compound	space group	system	functional	remark	result	experiment
MoCo4Pt	F-43m	+3% biaxial strain in the (001) plane	EAM (force field)	-	E_strain 15.98 meV per atom; mean in-plane stress σ_∥ (positive = tensile) 6.447 GPa	-
Mg2Pt9Ir	P4/mmm	-	HISS	doubtful	volume per atom 15.0 A^3/atom	-
WV3P4	Pm	-	r2SCAN	-	average DOS within approximately ±0.2 eV of the Fermi level 0.459 states/eV per atom	-
VWS3Se	R3m	-	PBEsol+DMFT	-	largest persistent d-electron local moment in the paramagnet 0.500 μ_B; largest unscreened (instantaneous) d-shell local moment 1.841 μ_B; effective mass enhancement 1.470	-
V5Mn6Si	Cmmm	-	PBEsol	-	formation energy per atom -0.40 eV per atom	-
Rb2CdTiO4	I-4	-	PBEsol	-	K_0 45 GPa	-
InSeO3F	P-1	on the lattice of ScSeO3F	PBEsol	-	median of the optical transition energies 8.317 eV	-
C4H5N3O2	P1	at 6 GPa	rVV10	-	volume per atom 7.6 A^3/atom	C4H5N3O2 (P1) at ambient pressure: volume = 9.69 Å³/atom (105 K, diffraction)